How well do first-principles methods describe cubic K2SiH6 (Fm-3m)?

Highest zone-center phonon (calculated without LO-TO splitting): calculated: r²SCAN 1816 cm⁻¹; PET-OMAD-S (machine-learned potential) 1738 cm⁻¹; DFT-LDA 1745 cm⁻¹; GGA-PBEsol 1749 cm⁻¹ | lab: 1739 cm⁻¹ (powder, Raman)
Lattice constant a: calculated: r²SCAN 7.747 Å | lab: 7.843 Å (powder X-ray diffraction)